Calculated properties

PBEsol run on HfZrN2 (P4/mmm), uniaxial [100] strain of +1% finished: lowest optical phonon frequency at Γ (imaginary shown as negative) = 176.1 1/cm
HSE03 run on Al2ZrO5 (Cmcm), +1% biaxial strain in the (001) plane finished: theoretical band gap = 6.16 eV
revPBE run on tetrataenite (NiFe), uniaxial [001] strain of +1% finished: net magnetization = 1.68 μB/atom [experiment: unstrained Fe0.5Ni0.5 (alloy, Fm-3m): saturation moment per atom = 1.69 μB (experimental value quoted from Swartzendruber et al.)]
B3LYP run on HfZrTi2O8 (C222), -1.5% biaxial strain parallel to (001) finished: theoretical band gap = 3.99 eV